First-principles data

* RuTi in #221: DFT (LDA) formation energy -0.77 eV per atom; vs experiment: formation enthalpy -154 kJ/mol (by calorimetry)
* MgHgSe₂ in #160: DFT-r2SCAN formation energy -0.84 eV per atom
* LaSi2NbO8 in I-4m2: SevenNet-0 (machine-learned potential) formation energy -2.78 eV per atom
* Cd₄TeSe₃ in #215: DFT-PBE formation energy -0.55 eV per atom
* gamma-GaSe: DFT (LDA) (remark: doubtful: it includes the strain energy of another functional's geometry) formation energy -0.54 eV per atom; vs experiment: GaSe (P-6m2): formation enthalpy -159 kJ/mol (298 K)
* Rb2KAsCl5F in I4mm: SCAN (remark: doubtful: it includes the strain energy of another functional's geometry) formation energy -1.85 eV per atom
* KRbSr₂Cl₆ in #65: PET-MAD-S 1.6 (machine-learned potential) formation energy -2.59 eV per atom
* α-CsPbBr₃: DFT-PBEsol formation energy -1.41 eV per atom
* HgTiN₂ in #156: DFT (LDA) (remark: doubtful: it includes the strain energy of another functional's geometry) formation energy -0.46 eV per atom
* RuFe₂Pd in #123: MACE-MPA-0 (machine-learned potential) (remark: not the ground state) formation energy 0.13 eV per atom
* BaCaMg₂Zn₂ in #38: DFT-PBE formation energy -0.13 eV per atom
* Li₂CrO₃ in #9: DFT-r2SCAN (remark: doubtful: it includes the strain energy of another functional's geometry) formation energy -2.23 eV per atom
* InGaS2 in P63mc: DFT (LDA) (remark: doubtful: it includes the strain energy of another functional's geometry) formation energy -0.66 eV per atom
* WC-type NbN: DFT-PBEsol (remark: doubtful: it includes the strain energy of another functional's geometry) formation energy -1.56 eV per atom; vs experiment: NbN (phase not stated): formation enthalpy -59 kcal/mol (298 K)
* Bi₂Sb₂SeSTe₄ in #8: PBE+D3 formation energy -0.25 eV per atom
* Sn₂GeC₃Si₄ in #8: DFT-r2SCAN formation energy 0.33 eV per atom